At the LDA level, nitrogen on the oxygen site (N$_{O}$) (site 3 of 3) in SbPO$_5$ (space group C2/c, no. 15) (1 out of 20) shows an a-axis lattice constant of 6.732 Å, a cell length b of 8.071 Å, a c-axis lattice parameter of 7.035 Å, a mean shortest interatomic distance from the doping site of 1.623 Å and a relative variation of the volume per atom of 0.693 %. According to GFN1-xTB (tight binding), oxygen on the nitrogen site (O$_{N}$) (site 3 of 16) in Si$_9$Ge$_3$N$_{16}$ (space group P1, no. 1) (1 out of 16) (remark: doubtful: this method may have relaxed the cell to another structure than the given one) has a theoretical widest gap in the density of states around E$_F$ of 2.213 eV. According to PBE+D3(BJ), ReMo3S6Se2 (space group No. 8) has an a-axis lattice constant of 25.06 Å, a cell length b of 3.159 Å, a c-axis lattice parameter of 5.511 Å and a lattice parameter β (conventional cell) of 102.4 °. According to PBEsol, a neutral Mg interstitial in Mg2Zn2S3Se (space group P3m1) (32-atom cell) has a largest displacement of a host atom of 2.838 Å. According to PBE, SiGe (space group Iba2, no. 45) has a mean atomic volume of 20 Å³/atom. At the PBEsol level, the (010) surface plane of PdNiGeSi (space group Pmc2$_1$, no. 26) (6.1 Å thin film) shows an average DOS within approximately ±0.2 eV of the Fermi level of 0.540 states/eV per atom. According to PBE, the (010) surface plane of AuCu$_3$Sn$_4$ (space group C2/m, no. 12) (10.7 Å thin film) has a mean nearest-neighbour (NN) spacing of 2.625 Å, a separation of the film's two opposite outermost atomic planes of 8.445 Å and a closest atom–atom distance of 2.553 Å. At the PBE+SOC level, the (110) surface plane of B2 RuAl (8.5 Å thin film) shows an average DOS within approximately ±0.2 eV of the Fermi level of 0.877 states/eV per atom. At the HSE06 level, a (111)-oriented film of LaBi$_3$ (approximately 9 Å thick, with Pb on the outermost Bi sites) (remark: doubtful: the step to a band edge, which was taken from another method's bands, may not hold here) shows a theoretical band gap of 0.0 eV. At the PBEsol level, a neutral nitrogen vacancy (V$_{N}$) (site 2 of 2) in Zr$_4$CN$_3$ (space group P4/mmm, no. 123) (+2.4% biaxial (001) strain, 32-atom supercell, elemental reference states) (remark: doubtful) shows a defect formation enthalpy ΔH$_f$ of 3.5 eV. According to PBE0@PBE, the (111) surface plane of antifluorite Li$_2$Se (space group Fm$\bar{3}$m, no. 225) (6.9 Å thin film) has a theoretical smallest direct gap of 4.729 eV. At the PBE level, the (100) surface plane of WRuO$_4$ (space group Cmmm, no. 65) (13.5 Å thin film) shows a vacuum work function of 5.5 eV. According to PBE+D3(BJ), a freestanding sheet of ZnSiCS (space group R3m, no. 160) (N = 3 layers) (remark: doubtful) has a vacuum work function of 3.9 eV. At the PBE level, NaCl-type SnSb shows an average DOS within approximately ±0.2 eV of the Fermi level of 0.475 states/eV per atom and a mean Fermi velocity ⟨v$_F$⟩ of 13.04 10⁵ m/s. According to PBE+D3(BJ), vanadium on the niobium site in NbW$_3$Te$_8$ (space group Pm, no. 6) (1 out of 4) has an a-axis lattice constant of 6.346 Å, a cell length b of 3.499 Å, a c-axis lattice parameter of 13.27 Å, an average distance from the dopant site to its 8 nearest neighbors of 2.753 Å and a relative variation of the volume per atom of -0.560 %. According to rev-vdW-DF2, magnesium on the scandium site (Mg$_{Sc}$) in ScGe$_2$SbTe$_5$ (space group P3m1, no. 156) (1 out of 4) has a substitutional energy of 1.8 eV. Experiment gives the (111) surface of Rh (Fm-3m) a work function of 5.46 eV (single crystal, (111) face, recommended value from a review of measurements). According to rev-vdW-DF2, the (111) surface of Rh (space group Fm-3m) (4.4 Å film) has a vacuum work function of 5.4 eV. At the MACE-MPA-0+D3(BJ) (machine-learned potential) level, a neutral carbon vacancy (V$_{C}$) (site 3 of 6) in HfSiC$_2$ (space group P3m1, no. 156) (pure-element reservoirs, 36-atom supercell) shows a defect formation enthalpy ΔH$_f$ of -0.5 eV. In the lab, C (P63/mmc) shows a work function of 4.8 eV (film, 7 layers, Kelvin probe force microscopy in ultra-high vacuum). At the LDA level, a freestanding sheet of rhombohedral graphite (C) (1L) (remark: doubtful) shows a vacuum work function of 4.5 eV. When Cu (Fm-3m) is measured, the volume is 11.49 Å³/atom (180 K, diffraction). At the PBEsol level, Cu shows a mean atomic volume of 11 Å³/atom. At the PET-OMat-S (machine-learned potential) level, Cd substituting for Mg in CaMg4Y (space group F-43m) (1 in 16) shows a substitutional energy of -0.5 eV. In experiments on VMn2Al (Fm-3m), the ordered moment is 1.5 μB (for Mn, give or take 0.3, by neutron diffraction). At the r2SCAN level, Heusler VMn2Al (space group Fm-3m) (remark: doubtful) shows an average DOS within approximately ±0.2 eV of the Fermi level of 0.397 states/eV per atom, a mean Fermi velocity ⟨v$_F$⟩ of 4.435 10⁵ m/s, a spin polarization near the Fermi level of 17.80 % and a maximum spin magnetic moment on a single atom of 3.286 Bohr magnetons. At the PBEsol level, Zn substituting for Fe in FeCoNi (space group I4mm) (20% Zn) shows an average DOS within approximately ±0.4 eV of the Fermi level of 1.074 states/eV per atom, a spin polarization near the Fermi level of -53.54 %, a net spin magnetisation per cell of 20.68 Bohr magnetons and a maximum spin magnetic moment on a single atom of 2.453 Bohr magnetons. According to PBE, chlorine on the oxygen site (Cl$_{O}$) in CuO (space group P4$_2$/mmc, no. 131) (25% Cl-doped, under +1% (001) epitaxial strain) has an a-axis lattice constant of 2.988 Å, a c-axis lattice parameter of 5.665 Å, an average distance from the dopant site to its 4 nearest neighbors of 2.250 Å and a relative variation of the volume per atom of 10.20 %.